First-principles data

SevenNet-l3i5 (machine-learned potential) predicts that rock-salt NbC (space group Fm-3m) (remark: without LO-TO splitting) has a highest Γ-point phonon frequency of 457 cm-1. Experiment gives it a zone-centre TO phonon of 17 THz, or 567 cm⁻¹ (zone-centre optical mode, TO and LO not distinguished).
PET-OMAD-S+D3(BJ) (machine-learned potential) predicts that C₅FeO₅ (space group C2/c) (at 3 GPa) (remark: without LO-TO splitting) has a highest Γ-point phonon frequency of 2114 cm-1. Experiment gives C5FeO5 (C2/c) at ambient pressure a highest zone-centre phonon of 2116 cm⁻¹ (120 K, Raman spectroscopy).